DFT results

Calculations on monoclinic Th₂KSbSe₃ [Cc, no. 9] with HSE yield a calculated VBM–CBM gap of 1.1 eV.

Calculations on In2TiBr6 [P4/mnc] with HSE yield a calculated VBM–CBM gap of 1.9 eV.

Calculations on Ba3CdS4 [I-43m] with HSEsol yield a calculated VBM–CBM gap of 3.1 eV.

With HSE, we obtain for tetragonal Tl₂CdSnTe₄ (thallium cadmium tin telluride) [I-42m, no. 121] a calculated VBM–CBM gap of 0.8 eV.

Calculations on monoclinic NaKSeF₆ [P2₁/m, no. 11] with HSE yield a calculated VBM–CBM gap of 5.8 eV.

Calculations on scheelite hafnium germanate with GW (G₀W₀@r²SCAN) yield a calculated VBM–CBM gap of 6.8 eV.

With GGA-PBE, we obtain for Ti6SnBi [Pm-3] (no spin) a calculated VBM–CBM gap of 0.0 eV.

Calculations on rhombohedral AgAuF₆ (silver gold fluoride) [R-3m, no. 166] with HSE yield a calculated VBM–CBM gap of 2.5 eV.

With HSE, we obtain for hexagonal SrBi₂O₆ (strontium bismuth oxide) [P6₃/mcm, no. 193] a calculated VBM–CBM gap of 2.6 eV. In the lab, SrBi2O6 (P-31m) shows an optical gap of 1.93 eV (diffuse reflectance).

With DD-r²SCANH with spin-orbit coupling, we obtain for rhombohedral Swarts reagent (SbF₃) [R-3, no. 148] a calculated VBM–CBM gap of 8.3 eV. In experiments on SbF3 (Ama2), the optical gap is 4.3 eV (UV-vis-NIR absorption edge).

Calculations on Li5Te2Br [R3m] with HSEsol yield a calculated VBM–CBM gap of 3.4 eV.

Calculations on scheelite-type strontium chromate(VI) with r²SCAN+rVV10 yield a calculated VBM–CBM gap of 2.7 eV. Measurements on SrCrO4 (P21/c) find a band gap of 2.44 eV.

With r²SCAN, we obtain for cubic CsCoCrCl₆ (cesium cobalt chromium chloride) [F-43m, no. 216] a calculated VBM–CBM gap of 1.2 eV.

With r²SCAN+rVV10, we obtain for Ta4SiTe4 [Ibam] a calculated VBM–CBM gap of 0.0 eV.

Calculations on Zr2Br3Cl [P-6m2] with HSE yield a calculated VBM–CBM gap of 1.0 eV.

Calculations on triclinic VMn₂SbO₆ [P1, no. 1] with r²SCAN+U yield a calculated VBM–CBM gap of 1.4 eV.

With HSE, we obtain for Na3LaAl2P4 [P2/c] a calculated VBM–CBM gap of 2.0 eV.

With r²SCAN+rVV10, we obtain for orthorhombic diyttrium tritelluride (Y₂Te₃) [Fddd, no. 70] a calculated VBM–CBM gap of 0.9 eV.

With GW (G₀W₀@r²SCAN), we obtain for rock-salt ScN [Fm-3m] (start: r²SCAN) a calculated VBM–CBM gap of 1.1 eV. Measurements on it find a band gap of 0.9 eV.

With HSE, we obtain for tetragonal K₃Mg₂F₇ (potassium magnesium fluoride) [I4/mmm, no. 139] a calculated VBM–CBM gap of 9.0 eV.

With r²SCAN, we obtain for hexagonal IrAl₃ intermetallic [P6₃/mmc, no. 194] a calculated VBM–CBM gap of 0.0 eV.

Calculations on orthorhombic cuprous tetrachloroaluminate (CuAlCl₄) [Pmn2₁, no. 31] with HSE yield a calculated VBM–CBM gap of 4.6 eV. When CuAlCl4 (P-42c) is measured, the optical gap is 4.3 eV (powder, diffuse reflectance edge).

With HSE, we obtain for LuSeF [P63/mmc] a calculated VBM–CBM gap of 2.7 eV.

Calculations on rhombohedral SbBO₃ [R3c, no. 161] with HSE yield a calculated VBM–CBM gap of 4.7 eV.

With HSE, we obtain for cubic cesium strontium chloride [Pm-3m, no. 221] a calculated VBM–CBM gap of 6.4 eV.

With HSE, we obtain for monoclinic CsPd₂Br₅ (cesium palladium bromide) [C2/c, no. 15] a calculated VBM–CBM gap of 1.6 eV.

Calculations on rhombohedral Li₂SmErTe₄ (lithium samarium erbium telluride) [R-3m, no. 166] with HSE (remark: 4f levels left out) yield a calculated VBM–CBM gap of 1.3 eV.

With HSE, we obtain for cubic stannic iodide (SnI₄) [P-43m, no. 215] a calculated VBM–CBM gap of 1.7 eV. As measured, SnI4 (Pa-3) has an optical gap of 2.6 eV (film, UV-vis absorption).

With DD-r²SCANH with spin-orbit coupling, we obtain for monoclinic HgPdS₂ (mercury palladium sulfide) [C2/m, no. 12] a calculated VBM–CBM gap of 1.5 eV.

Calculations on ZnNiCo3O8 [R-3m] with r²SCAN+U yield a calculated VBM–CBM gap of 0.0 eV.

Calculations on hexagonal LuAuSb (lutetium gold antimonide) [P6₃/mmc, no. 194] with r²SCAN yield a calculated VBM–CBM gap of 0.0 eV.

With HSE, we obtain for orthorhombic Tl₂HgTiSe₄ (thallium mercury titanium selenide) [Fddd, no. 70] a calculated VBM–CBM gap of 2.2 eV.